1. gadolinium vanadate (GdVO4) in #141, (100)-plane biaxial strain: -0.75%: DFT-PBEsol magnetic moment 1.17 μB per atom
2. ScAuCd in P4/mmm: DFT-PBEsol volume 19.0 Å³ per atom
3. W6CoPtNi4 in #38, (100)-plane biaxial strain: -3%: DFT (r2SCAN) lattice constant a 2.710 Å, lattice constant b 5.143 Å, lattice constant c 22.19 Å, density 17.09 g/cm³, mean distance to the nearest neighbour 2.555 Å, shortest distance from Pt to its first shell of neighbours 2.572 Å
4. potassium dititanate (K2Ti2O5) in #12: DFT-PBEsol calculated band gap 3.29 eV
5. gallium antimonide (GaSb) in #10, lattice parameters set to GaBi values: hybrid DFT (HSE06) calculated band gap 0.00 eV; vs lab value: unstrained GaSb (F-43m): band gap = 0.67 eV
6. PtTi2Se2Te4 in P-6m2: PBEsol+DMFT largest lasting moment of a d shell in the paramagnet 0.163 μB, largest instantaneous moment of a d shell 1.539 μB, mass enhancement of the quasiparticles 1.140
7. CoFe6Ni7 in P4/mmm, at 1.5 GPa: DFT (r2SCAN) volume 11.0 Å³ per atom
8. β-silicon nitride, [0001] axis strained uniaxially by -2.4%: DFT-PBEsol volume 10.3 Å³ per atom; vs lab value: unstrained Si3N4 (P63/m): volume = 10.39 Å³/atom (150 K, diffraction)
9. Pt4Ag3Sn in #139: DFT-PBEsol elastic constant C33 225.2 GPa, elastic constant C44 75.50 GPa, Poisson's ratio (Hill average) 0.370, longitudinal speed of sound in a polycrystal 4.063 km/s, transverse speed of sound in a polycrystal 1.847 km/s, elastic Debye temperature 245.6 K
10. Ru2Co3Ag3 in #25: DFT (r2SCAN) (remark: doubtful: it includes the strain energy of another functional's geometry) formation energy 0.46 eV per atom
11. Ta5WFe4 in #123, external pressure of 3 GPa: DFT (r2SCAN) lattice constant a 3.094 Å, lattice constant c 15.41 Å, density 14.77 g/cm³, mean distance to the nearest neighbour 2.666 Å, mean distance from the Fe site to its 8 nearest neighbours 2.660 Å
12. InGa4P3Sb2 in #44, [001] axis strained uniaxially by +0.8%: DFT-PBEsol energy relative to the unstrained cell 0.306 meV/atom, uniaxial stress, positive in tension 0.558 GPa
13. MgHg3Se3Te in #156, (11-20)-plane biaxial strain: +1.5%: DFT (r2SCAN) energy relative to the unstrained cell 2.594 meV/atom, mean in-plane stress, positive in tension 0.971 GPa
14. CoCu2In3 in P-3m1: DFT-PBEsol volume 15.7 Å³ per atom
15. zirconium trisulfide (ZrS3) in #63, +1.5% [001] uniaxial strain, lateral dimensions fixed: HSE06+D3 mean distance to the nearest neighbour 2.326 Å, shortest distance from Zr to its first shell of neighbours 2.605 Å, longest distance from Zr to its first shell of neighbours 2.716 Å
16. Ru5Mn3 in I4/mmm: DFT (LDA) (remark: not the ground state) magnetic moment 0.26 μB per atom
17. Cr2HfVN4 in R3m: DFT (r2SCAN) (remark: doubtful) magnetic moment 0.45 μB per atom
18. BaSrScNbO6 in #146: DFT-PBEsol volume 13.4 Å³ per atom
19. Ir3CuAl6 in #156, ε_biax = +2% in the (0001) plane, all other strains zero: DFT (r2SCAN) (remark: doubtful) energy relative to the unstrained cell 13.68 meV/atom
20. TiFeGa in I4mm: DFT-PBEsol longitudinal speed of sound in a polycrystal 5.914 km/s, transverse speed of sound in a polycrystal 3.094 km/s, elastic Debye temperature 435.6 K
21. SnTeSe in #31: DFT (r2SCAN) formation energy -0.14 eV per atom
22. Hf2Ir2Co2InSi in #115: DFT (r2SCAN) formation energy -0.43 eV per atom
23. Sc5TiZn6 in #71: DFT (r2SCAN) density 5.122 g/cm³, mean distance to the nearest neighbour 2.832 Å, lattice constant a 4.669 Å, lattice constant b 6.592 Å, lattice constant c 14.01 Å, mean distance from the Sc site to its 14 nearest neighbours 3.051 Å
24. Ca2GeO4 in Ama2: hybrid DFT (HSE06) calculated band gap 5.23 eV